According to r²SCAN+rVV10, a thin film exposing the (001) face of ReTe₂ (about 13 Å thick) has an electron work function of 4.7 eV.
At the DFT (r2SCAN) level, Pd₇ZnSb₂As₂ (I4/mmm, #139) (remark: doubtful: it includes the strain energy of another functional's geometry) shows a ΔH_f of -0.4 eV per atom.
According to hybrid DFT (HSE06), the (110) surface of ordered Hf₀.₅Ti₀.₅Ge₂ (C2/m, #12) (11.8 Å film) has a calculated bandgap of 0.0 eV.
At the DFT (LDA) level, the neutral titanium vacancy (site 3 of 4) in Ti₄GeSb₇ (Pm, #6) (24-atom cell) shows a near-Fermi-level density of states (DOS, window half-width ≈ 0.4 eV) of 0.523 states/eV per atom.
According to PET-OMat-S (machine-learned potential), the (001) surface of AuCu₃Al₂ (I4₁/amd, #141) (23.0 Å film) has a γ_surf of 1.5 J m⁻².
According to HSE12, Hf3PtS8 (P2/m) has a calculated E_g (direct) of 2.276 eV and a hole conductivity effective mass (directional harmonic mean) of 0.540 m_0.
At the hybrid DFT (HSE06) level, PtCu₂Ni₄ (P1̄, #2) (remark: doubtful: it includes the strain energy of another functional's geometry) shows a ΔH_mix relative to PtNi₆ (R3̄) and PtCu₆ (R3̄) of 40.30 meV/atom.
According to hybrid DFT (HSE06), the (110) surface of CaZr4Zn5 (P4/mmm) (7.1 Å film) (remark: doubtful: it includes the strain energy of another functional's geometry) has a γ_surf of 1.5 J m⁻².
At the r²SCAN+rVV10 level, the (001) surface of Ti₂Au (I4/mmm, #139) (11.1 Å film) (remark: doubtful: it includes the strain energy of another functional's geometry) shows a γ_surf of 3.2 J m⁻².
According to vdW-DF2, zinc on the gallium site in Mg₅GaSn (P4/mmm, #123) (1 in 8) (remark: doubtful) has a near-Fermi-level density of states (DOS, window half-width ≈ 0.4 eV) of 0.287 states/eV per atom.
According to r²SCAN+rVV10, 1T-HfTe₂ (P3̄m1, #164) has a lattice parameter a of 3.974 angstrom and a c lattice constant of 6.760 angstrom. In experiments on HfTe2 (P-3m1), a = 3.95, c = 6.66 Å (hexagonal).
At the DFT (r2SCAN) level, In4AlPSb4 (Imm2) shows a mean atomic volume of 32 Å3/atom.
At the DFT-PBEsol level, AlGaS2Se (Cc) shows an arithmetic mean of the Voigt and Reuss shear moduli of 19.06 GPa, a Young's modulus E in the Hill approximation of 46.81 GPa, a maximum zone-centre vibrational frequency of the computational cell of 464.9 cm-1, a ΔH_mix relative to Ga₂S₂Se (I41md) and Al₂S₂Se (I41md) of 1.689 meV/atom, a polycrystalline Poisson's ratio ν (Hill average) of 0.228 and a longitudinal sound speed in the polycrystalline material of 4.063 km/s.
At the PET-OMat-S+D3(BJ) (machine-learned potential) level, rutile MgF₂ shows a mean atomic volume of 11 Å3/atom. In experiments on it, the volume is 10.87 Å³/atom (diffraction).
At the r²SCAN+SOC level, the neutral gold vacancy (next to 5 Au, 1 Ca and 4 Pt) in CaPt₄Au₈ (C2/m, #12) (26-atom cell) shows a near-Fermi-level density of states (DOS, window half-width ≈ 0.4 eV) of 0.462 states/eV per atom.
According to DFT-PBEsol, the (001) surface of La₂NiS (Cmcm, #63) (6.2 Å film) has a calculated bandgap of 0.0 eV.